Crystal & Space group & System & Functional & Remark & Mean atomic volume [A^3/atom] & measured \\
\hline
RbVCl3 & P63/mmc & - & DFT (PBEsol) & not the ground state; doubtful: the cells may be in different spin or electronic states, so their differences needn't come from the stated change & 24 & volume = 25.77 Å³/atom (diffraction) \\
TiNbSe4 & P2/m & +2% biaxial strain in the (001) plane & DFT-LDA & - & 21 & - \\
rhombohedral Al4 As4 S1 Zn1 & R3m, rhombohedral & (0001) in-plane biaxial strain of +0.8% & r2SCAN meta-GGA & - & 23 & - \\
cubic ordered BaZr$_{0.5}$Ti$_{0.5}$O$_{3}$ & Fm$\bar{3}$m, cubic & ε_[111] = -1.5%, uniaxial & optB88-vdW & - & 14 & - \\
tetragonal Cd1 K2 S4 Sn1 & I$\bar{4}$2m, tetragonal & - & PET-MAD-S 1.6 (machine-learned potential) & - & 26 & - \\
monoclinic Au1 Ca1 O2 & C2/m, monoclinic & - & DFT (PBEsol) & - & 14 & - \\
tetragonal As1 Zr2 & P4/nmm, tetragonal & - & r2SCAN meta-GGA & - & 20 & - \\
monoclinic ordered CdS$_{0.25}$Se$_{0.75}$ & Pm, monoclinic & - & r2SCAN meta-GGA & - & 28 & - \\
cubic Br3 Sb1 Sr3 & Pm$\bar{3}$m, cubic & - & PET-OMAD-S+D3(BJ) (machine-learned potential) & - & 35 & - \\
tetragonal Ge1 Nb1 Ti1 & P4/nmm, tetragonal & - & r2SCAN meta-GGA & - & 16 & - \\
Ba2SrNa & Cmmm & - & DFT-LDA & - & 49 & - \\
hexagonal H1 I1 O1 Sr1 & P6$_{3}$mc, hexagonal & at a pressure of 6 GPa & optB88-vdW & - & 20 & - \\
tetragonal Cd1 Sn1 Te4 Zn2 & I$\bar{4}$, tetragonal & ε_[001] = -0.75%, uniaxial & r2SCAN+D3(BJ)-ATM & - & 34 & - \\
RuSi & Pnma & - & DFT (PBEsol) & - & 13 & - \\
orthorhombic Al2 As3 B3 Sb2 & Imm2, orthorhombic & at a pressure of 4 GPa & r2SCAN meta-GGA & - & 18 & - \\
rhombohedral ordered Cd$_{0.6}$Zn$_{0.4}$S$_{0.8}$Te$_{0.2}$ & R3m, rhombohedral & - & PET-MAD-S 1.6 (machine-learned potential) & - & 25 & - \\
monoclinic As1 Bi1 La4 Sb2 & P2/m, monoclinic & - & HSE06 hybrid DFT & - & 34 & - \\
AlBP2 & P3m1 & - & PET-MAD-S 1.6 (machine-learned potential) & - & 16 & - \\
triclinic B2 Ba1 S5 Sr1 & P1, triclinic & - & DFT (PBEsol) & - & 26 & - \\
tetragonal Ca1 Ga4 V2 & I4/mmm, tetragonal & - & DFT (PBEsol) & - & 16 & - \\
monoclinic Cu1 Te4 V2 & C2/m, monoclinic & - & DFT (PBEsol) & - & 22 & - \\
WC-type tantalum carbide & - & - & HSE06 hybrid DFT & - & 11 & TaC (Fm-3m): volume = 11.04 Å³/atom (diffraction) \\
cubic Ac1 Cl1 S1 & F$\bar{4}$3m, cubic & - & r2SCAN+D4 & - & 29 & - \\
trigonal Ga2 Sn1 Zn2 & P$\bar{3}$m1, trigonal & - & PET-OMat-S (machine-learned potential) & - & 21 & - \\